CoZnO2 (Cm, monoclinic), -0.75% isotropic strain within the (001) plane
functional: PBEsol
lattice constant a: 5.428 Å
lattice constant b: 3.159 Å
lattice constant c: 5.581 Å
density: 5.724 g/cm³
mean distance to the nearest neighbour: 1.923 Å
shortest distance from O to its first shell of neighbours: 1.900 Å

Hg5Sn (R32, rhombohedral), uniaxial strain ∥ [0001]: +1.5%
functional: PBE
lattice constant a: 5.865 Å
lattice constant c: 16.16 Å
density: 11.60 g/cm³
mean distance to the nearest neighbour: 3.284 Å
shortest distance from Hg to its first shell of neighbours: 3.279 Å
longest distance from Hg to its first shell of neighbours: 3.477 Å

MgZn3O4 (Cm), +2% uniaxial strain along [001]
functional: PBE
lattice constant a: 11.96 Å
lattice constant b: 3.267 Å
lattice constant c: 5.792 Å
density: 4.773 g/cm³
mean distance to the nearest neighbour: 1.998 Å
shortest distance from Mg to its first shell of neighbours: 1.984 Å

Ca3ZnF8 (Cmmm, orthorhombic)
functional: PBEsol
lattice constant a: 7.111 Å
lattice constant b: 7.158 Å
lattice constant c: 6.881 Å
density: 3.201 g/cm³
mean distance to the nearest neighbour: 2.125 Å
shortest distance from Ca to its first shell of neighbours: 2.203 Å

Mo3CrN4 (P-3m1, trigonal)
functional: PBEsol
lattice constant a: 2.798 Å
lattice constant c: 11.00 Å
density: 8.814 g/cm³
mean distance to the nearest neighbour: 2.106 Å
shortest distance from N to its first shell of neighbours: 2.029 Å
longest distance from N to its first shell of neighbours: 2.155 Å

SnWO5 (Pmn2_1, orthorhombic), uniaxial strain ∥ [001]: -3.6%
functional: PBEsol
lattice constant a: 3.858 Å
lattice constant b: 3.874 Å
lattice constant c: 12.97 Å
density: 6.554 g/cm³
mean distance to the nearest neighbour: 1.879 Å
shortest distance from O to its first shell of neighbours: 1.775 Å

Sn2SSe (Pmn21), +0.5% uniaxial strain along [001]
functional: rev-vdW-DF2
lattice constant a: 4.104 Å
lattice constant b: 11.51 Å
lattice constant c: 4.418 Å
density: 5.545 g/cm³
mean distance to the nearest neighbour: 2.714 Å
shortest distance from S to its first shell of neighbours: 2.639 Å

Ba2TiPbO6 (P4/mmm, tetragonal), pressure: 10 GPa
functional: PBE
lattice constant a: 4.102 Å
lattice constant c: 8.150 Å
density: 7.578 g/cm³
mean distance to the nearest neighbour: 2.158 Å
shortest distance from Ti to its first shell of neighbours: 1.897 Å
longest distance from Ti to its first shell of neighbours: 2.051 Å

VNbO2Se2 (Cmmm, orthorhombic)
functional: PBEsol
lattice constant a: 6.538 Å
lattice constant b: 8.869 Å
lattice constant c: 3.161 Å
density: 6.048 g/cm³
mean distance to the nearest neighbour: 2.157 Å

Hf6O (P-31c, trigonal), -1% isotropic strain within the (0001) plane
functional: r2SCAN
lattice constant a: 5.495 Å
lattice constant c: 10.25 Å
density: 13.47 g/cm³
mean distance to the nearest neighbour: 2.256 Å
shortest distance from O to its first shell of neighbours: 2.256 Å
longest distance from O to its first shell of neighbours: 2.256 Å

BPO4 (P3_121, trigonal), pressure: 15 GPa
functional: PBEsol
lattice constant a: 4.262 Å
lattice constant c: 9.714 Å
density: 3.449 g/cm³
mean distance to the nearest neighbour: 1.460 Å
shortest distance from B to another atom: 1.442 Å
experiment: BPO4 (high-pressure trigonal, quartz form, P3121): density = 3.05 g/cm³ (experimental density); BPO4 (quartz type, P3121) at ambient pressure: a = 4.47, c = 9.926 Å (single crystal, rotating crystal and Weissenberg)

InAu3O2 (Pmma)
functional: r2SCAN
remark: doubtful
lattice constant a: 7.650 Å
lattice constant b: 6.102 Å
lattice constant c: 4.957 Å
mean distance from the Au site to its 2 nearest neighbours: 2.055 Å

VSiC2 (P6_3mc, hexagonal), pressure: 5 GPa
functional: PBEsol
lattice constant a: 3.077 Å
lattice constant c: 10.36 Å
density: 4.031 g/cm³
mean distance to the nearest neighbour: 1.887 Å
mean distance from the V site to its 4 nearest neighbours: 1.936 Å

ZrW5N6 (C2/m, monoclinic)
functional: PBEsol
lattice constant a: 9.824 Å
lattice constant b: 4.183 Å
lattice constant c: 6.338 Å
density: 14.17 g/cm³
mean distance to the nearest neighbour: 2.082 Å
β of the conventional cell: 100.0 °

Sn2Al (I4/mmm, tetragonal), uniaxial strain ∥ [110]: -3%
functional: PBE
lattice constant a: 3.418 Å
lattice constant c: 12.62 Å
density: 5.973 g/cm³
mean distance to the nearest neighbour: 3.001 Å
shortest distance from Sn to its first shell of neighbours: 3.001 Å
longest distance from Sn to its first shell of neighbours: 3.139 Å

NbV3O8 (Cmmm, orthorhombic)
functional: PBEsol
lattice constant a: 6.492 Å
lattice constant b: 6.525 Å
lattice constant c: 5.769 Å
density: 5.079 g/cm³
mean distance to the nearest neighbour: 1.932 Å
shortest distance from V to its first shell of neighbours: 1.899 Å

ordered Cs0.5Rb0.5MgCl3 (P-6m2, hexagonal), -1% isotropic strain within the (0001) plane
functional: PBE
lattice constant a: 7.263 Å
lattice constant c: 6.251 Å
density: 2.789 g/cm³
mean distance to the nearest neighbour: 2.737 Å
shortest distance from Cl to its first shell of neighbours: 2.512 Å
longest distance from Cl to its first shell of neighbours: 2.514 Å

ordered HgSe0.75Te0.25 (Pmm2, orthorhombic)
functional: PBEsol
lattice constant a: 4.413 Å
lattice constant b: 8.836 Å
lattice constant c: 6.225 Å
density: 7.981 g/cm³
mean distance to the nearest neighbour: 2.681 Å

Au4SnSb (R3, rhombohedral), pressure: 2 GPa
functional: r2SCAN
lattice constant a: 5.529 Å
lattice constant c: 13.88 Å
density: 13.94 g/cm³
mean distance to the nearest neighbour: 2.851 Å
shortest distance from Sb to its first shell of neighbours: 2.843 Å
longest distance from Sb to its first shell of neighbours: 3.602 Å

chalcopyrite MgSiN2, uniaxial strain ∥ [001]: +1%
functional: PBEsol
lattice constant a: 4.591 Å
lattice constant c: 8.071 Å
density: 3.139 g/cm³
mean distance to the nearest neighbour: 1.840 Å
shortest distance from Mg to its first shell of neighbours: 2.096 Å
longest distance from Mg to its first shell of neighbours: 2.096 Å
experiment: unstrained MgSiN2 (Pna21): density = 3140 kg/m³ (ceramic, 300 K)

In2GaAsSb2 (Imm2, orthorhombic), +3.6% isotropic strain within the (010) plane
functional: r2SCAN
lattice constant a: 4.580 Å
lattice constant b: 13.08 Å
lattice constant c: 6.483 Å
density: 5.284 g/cm³
mean distance to the nearest neighbour: 2.669 Å
shortest distance from In to its first shell of neighbours: 2.677 Å

ordered LiTa0.5Nb0.5O3 (R3, rhombohedral), uniaxial strain ∥ [0001]: +1.2%
functional: PBEsol
lattice constant a: 5.117 Å
lattice constant c: 13.96 Å
density: 6.041 g/cm³
mean distance to the nearest neighbour: 1.930 Å
shortest distance from Ta to its first shell of neighbours: 1.906 Å
longest distance from Ta to its first shell of neighbours: 2.088 Å

MoCoNiSi6 (I4mm), at 6 GPa
functional: PBEsol
lattice constant a: 3.575 Å
lattice constant c: 18.57 Å
density: 5.346 g/cm³
mean distance to the nearest neighbour: 2.297 Å
mean distance from the Mo site to its 8 nearest neighbours: 2.561 Å

CaMg2Bi2 (P-3m1), +1.5% uniaxial strain along [0001]
functional: r2SCAN
lattice constant a: 4.734 Å
lattice constant c: 7.822 Å
density: 5.543 g/cm³
mean distance to the nearest neighbour: 2.997 Å
shortest distance from Ca to its first shell of neighbours: 3.334 Å
longest distance from Ca to its first shell of neighbours: 3.334 Å
experiment: unstrained CaMg2Bi2 (Al2CaSi2 type, P-3m1): density = 5.8 g/cm³ (direct density measurement); unstrained CaMg2Bi2 (trigonal CaAl2Si2-type, P-3m1): a = 4.724 Å (300 K, powder XRD)